| compound | space group | method | remark | result | experiment |
|---|---|---|---|---|---|
| tetragonal BeI2 | I41/acd | revPBE | it relaxed far from the starting structure | computed band gap 4.14 eV | - |
| spinel CdCr2O4 | - | HSE06+D3 | - | computed band gap 4.08 eV | - |
| CuCd(SeO3)2 | P21/c | SCAN | in its own antiferromagnetic order | net magnetic moment 0.00 μB per atom | - |
| stibnite-type Bi2S3 | - | MS2 | - | formation energy -0.38 eV per atom | formation enthalpy = -143.1 kJ/mol (298 K, tabulated standard enthalpy of formation) |
| rock-salt YbTe | - | optB88-vdW | - | TO phonon at Γ 115 cm⁻¹ | zone-centre TO phonon = 98 cm⁻¹ (IR) |
| Ba3MgSb2O9 | P63/mmc | PBE+D3 | - | lattice constant a 5.863 Å; lattice constant c 14.511 Å | a = 5.844, c = 14.409 Å (diffraction) |
| monoclinic CaSi2O5 | - | revPBE | - | isotropic shear modulus 77.1 GPa; isotropic Young's modulus 198 GPa; isotropic Poisson's ratio 0.285; elastic constant C11 223 GPa; elastic constant C12 79.9 GPa; elastic constant C13 79.0 GPa | - |
| cubic LiCu3TiS4 | P-43m | MS2 | - | lattice constant a 5.456 Å | a = 5.506 Å (single crystal, 293 K, single-crystal X-ray diffraction) |